- CuAl2Si2As5 (-522) (P1, #1): r2SCAN (remark: may be polar) E_surf 0.83 J m⁻²
- LiGaSn2N4 (I-42m, #121): HSE06 V/N 13.1 Å³/atom
- CrB-type YCo: r2SCAN shear modulus μ 31 GPa, Young's modulus 80 GPa
- Cd2Hf2(CN2)3N2 (R-3m, #166): r2SCAN electron DOS mass 1.20 mₑ, m*_DOS,h 5.29 mₑ, minimum energy separation to the next conduction band for states near the CBM 0.36 eV, electron effective mass in the lightest direction 0.64 mₑ, largest principal value of the conduction-band effective mass tensor 3.46 mₑ, splitting between the spin-up and spin-down conduction band minima 0.00 eV
- orthorhombic PbF2 (112): r2SCAN+rVV10 E_surf 0.45 J m⁻²
- half-Heusler ZrNiGe (331) (F-43m, #216), no spin: r2SCAN (remark: may be polar) E_surf 2.30 J m⁻²
- CuInTe2 (I-42d), temperature: 300, bands: hse06, carriers: holes, doping: 19: r2SCAN's bands fitted to HSE06's (with spin-orbit coupling) SOC-included HSE06 gap of the input bands 0.81 eV
- NiTeO3 (Pnma, #62): r2SCAN+U largest atom-resolved magnetic moment 1.70 μB, saturation magnetization 0.00 T, E(lowest non-FM order) − E(FM) -24 meV per magnetic atom [lab value: ordered moment = 1.88 μB (for Ni, along b, 2.5 K, neutron powder diffraction)]
- AgCu2TaSe4 (P-42m), (001) surface: r2SCAN E_surf 0.37 J m⁻²
- BeInAlS4 (I-4, #82): G0W0 with spin-orbit coupling calculated band gap 4.20 eV
- Sc2ZnB6 (Cmmm, #65): r2SCAN density ρ 4.21 g/cm3, E_hull (compound itself excluded from the hull) 63 meV per atom, atomization energy per atom 5.73 eV atom⁻¹, density of states at the Fermi level 0.18 per eV per atom
- (NH4)3CsGe4Br12 (R3): r2SCAN+rVV10 ΔE_f -0.69 eV atom⁻¹